r²SCAN gives Al3 Cr1 O8 Zn2 in R-3m a unit-cell parameter a of 5.731 angstrom, a unit cell dimension c of 14.26 angstrom, a ρ of 4.811 g/cm^3 and an average nearest-neighbor distance of 1.923 angstrom.

r²SCAN gives Pb3 Se5 Sn2 in I4/mmm (+1% equibiaxial strain in (001)) a unit-cell parameter a of 4.371 angstrom, a unit cell dimension c of 30.54 angstrom, a ρ of 7.138 g/cm^3, an average nearest-neighbor distance of 3.019 angstrom, a shortest Se nearest-neighbour distance of 2.990 angstrom and a largest Se–ligand distance in the first coordination shell of 3.138 angstrom.

HSE06 gives CdHg2S2Se in Cmc21 a unit-cell parameter a of 12.74 angstrom, a cell length b of 7.353 angstrom, a unit cell dimension c of 6.929 angstrom, a ρ of 6.721 g/cm^3, an average nearest-neighbor distance of 2.576 angstrom and a shortest Se nearest-neighbour distance of 2.661 angstrom.

r²SCAN gives N1 Ni1 Pt1 Ru2 in P4/mmm (pressure: 10 GPa) a unit-cell parameter a of 3.927 angstrom, a unit cell dimension c of 3.810 angstrom, a ρ of 13.28 g/cm^3, an average nearest-neighbor distance of 2.095 angstrom and a Ru-site bond length averaged over the 2 nearest neighbours of 1.963 angstrom.

HSE06 gives MgGeP2 in I-42d (at 6 GPa) a unit-cell parameter a of 5.654 angstrom, a unit cell dimension c of 10.23 angstrom, a ρ of 3.228 g/cm^3, an average nearest-neighbor distance of 2.328 angstrom, a shortest P nearest-neighbour distance of 2.281 angstrom and a largest P–ligand distance in the first coordination shell of 2.472 angstrom. Experiment gives MgGeP2 (sphalerite, F-43m) at ambient pressure a density of 2.92 g/cm³ (298 K, X-ray).

HSE06+D3 gives Pt1 Se8 Sn2 Zr1 in P2/m (pressure: 4 GPa) a unit-cell parameter a of 5.779 angstrom, a cell length b of 7.317 angstrom, a unit cell dimension c of 6.486 angstrom, a ρ of 6.996 g/cm^3, an average nearest-neighbor distance of 2.568 angstrom and a shortest Se nearest-neighbour distance of 2.480 angstrom.

r²SCAN gives Al1 Fe2 Zn1 in I4/mmm (nonmagnetic calculation) a unit-cell parameter a of 3.559 angstrom, a unit cell dimension c of 14.96 angstrom, a ρ of 7.149 g/cm^3 and an average nearest-neighbor distance of 2.469 angstrom.

r²SCAN predicts that C2 Cr3 Hf4 N5 in R3m has a unit-cell parameter a of 3.153 angstrom, a unit cell dimension c of 52.37 angstrom, a ρ of 10.65 g/cm^3 and an average nearest-neighbor distance of 2.175 angstrom.

HSE06+D3 gives ordered Ga0.75Al0.25Te0.25Se0.75 in P3m1 (+1% equibiaxial strain in (0001)) a unit-cell parameter a of 3.876 angstrom, a unit cell dimension c of 33.18 angstrom, a ρ of 4.622 g/cm^3, an average nearest-neighbor distance of 2.496 angstrom, a shortest Al nearest-neighbour distance of 2.480 angstrom and a largest Al–ligand distance in the first coordination shell of 2.612 angstrom.

PBEsol gives Co4 Nb1 Pt1 in F-43m a unit-cell parameter a of 6.602 angstrom, a ρ of 12.09 g/cm^3, an average nearest-neighbor distance of 2.460 angstrom, a shortest Co nearest-neighbour distance of 2.322 angstrom and a largest Co–ligand distance in the first coordination shell of 2.347 angstrom.

HSE06+D3 gives HfZr2S5Te in P1 (+1% biaxial strain in the (001) plane) a unit-cell parameter a of 6.465 angstrom, a cell length b of 6.467 angstrom, a unit cell dimension c of 7.318 angstrom, a ρ of 4.725 g/cm^3, an average nearest-neighbor distance of 2.583 angstrom and a shortest Hf nearest-neighbour distance of 2.533 angstrom.

HSE06+D3 predicts that 3R-GaSe (pressure: 1.5 GPa) has a unit-cell parameter a of 3.730 angstrom, a unit cell dimension c of 23.58 angstrom, a ρ of 5.213 g/cm^3, an average nearest-neighbor distance of 2.439 angstrom, a shortest Se nearest-neighbour distance of 2.444 angstrom and a largest Se–ligand distance in the first coordination shell of 2.445 angstrom. Experimentally, GaSe (3-layer polytype, R3m) at ambient pressure has a = 3.75, c = 24 Å. Experimentally, GaSe (hexagonal, layered) at ambient pressure has a density of 5.03 g/cm³.

r²SCAN predicts that ordered Ba0.5Sr0.5BiO3 in Cm has a unit-cell parameter a of 10.51 angstrom, a cell length b of 6.112 angstrom, a unit cell dimension c of 6.146 angstrom, a ρ of 7.594 g/cm^3, an average nearest-neighbor distance of 2.238 angstrom and a conventional unit cell angle β of 125.1 deg.

r²SCAN predicts that Ag4 O4 S1 Te1 in P213 has a unit-cell parameter a of 8.732 angstrom, a ρ of 6.535 g/cm^3, an average nearest-neighbor distance of 1.987 angstrom, a shortest O nearest-neighbour distance of 1.462 angstrom and a largest O–ligand distance in the first coordination shell of 1.491 angstrom. As measured, Ag4 O4 S1 Te1 (P213) has a = 8.626 Å (powder X-ray diffraction).

PBEsol predicts that B1 Fe3 in Pnma has a unit-cell parameter a of 5.245 angstrom, a cell length b of 6.522 angstrom, a unit cell dimension c of 4.320 angstrom, a ρ of 8.016 g/cm^3, an average nearest-neighbor distance of 2.044 angstrom and a shortest Fe nearest-neighbour distance of 2.031 angstrom. Experiment gives it a = 5.43, b = 6.66, c = 4.45 Å (polycrystal, X-ray and electron diffraction, on the paper's own axes). Experiment gives B1 Fe3 (tetragonal, I-4) a density of 7.3 g/cm³.

r²SCAN predicts that Ag1 Au2 Cs1 Se2 in C2/m (C2/m-type order, 67% pairs of dissimilar atoms) has a unit-cell parameter a of 10.18 angstrom, a cell length b of 6.515 angstrom, a unit cell dimension c of 5.861 angstrom, a ρ of 6.800 g/cm^3 and an average nearest-neighbor distance of 2.668 angstrom.